| formula | space group | system | method | mean atomic volume [Å³ per atom] | experiment |
|---|---|---|---|---|---|
| Pd<sub>5</sub>PtGe<sub>3</sub> | #38 | under biaxial strain of -1.5% in the (001) plane | GGA-PBEsol | 15 | - |
| FeB-type ZrSi | - | - | vdW-DF-cx | 18 | volume = 17.41 Å³/atom (diffraction) |
| BaAg2As2 | I4/mmm | - | GGA-PBEsol | 23 | volume = 23.02 Å³/atom (295 K, diffraction) |
| ZrTi<sub>3</sub>Si<sub>2</sub>Ge<sub>2</sub> | #25 | pressure: 12 GPa | LDA | 14 | - |
| GeSi<sub>4</sub>C<sub>5</sub> | #156 | - | PET-OMat-S (machine-learned potential) | 11 | - |
| MnGeO<sub>3</sub> ilmenite | - | +2% uniaxial strain parallel to [0001] | GGA-PBEsol | 11 | unstrained MnGeO3 (Pbca): volume = 12.07 Å³/atom (diffraction) |
| C15 ThRu<sub>2</sub> | - | under biaxial strain of -1% in the (001) plane | CHGNet 0.3.0 (machine-learned potential) | 19 | unstrained ThRu2 (Fd-3m): volume = 18.67 Å³/atom (diffraction) |
| Hf2TiSnO8 | Immm | +1.5% uniaxial strain along [010] | SevenNet-l3i5 (machine-learned potential) | 12 | - |
| In4GaP5 | R3m | - | MACE-MPA-0 (machine-learned potential) | 26 | - |
| NbRuCuAl | Pmmm | +1.6% biaxial strain in the (001) plane | r²SCAN | 15 | - |
| Mo<sub>4</sub>S<sub>4</sub>SeTe<sub>3</sub> | #156 | under biaxial strain of +0.5% in the (0001) plane | rev-vdW-DF2 | 21 | - |
| WZ AlAs | - | - | GGA-PBEsol | 23 | AlAs (F-43m): volume = 22.67 Å³/atom (diffraction) |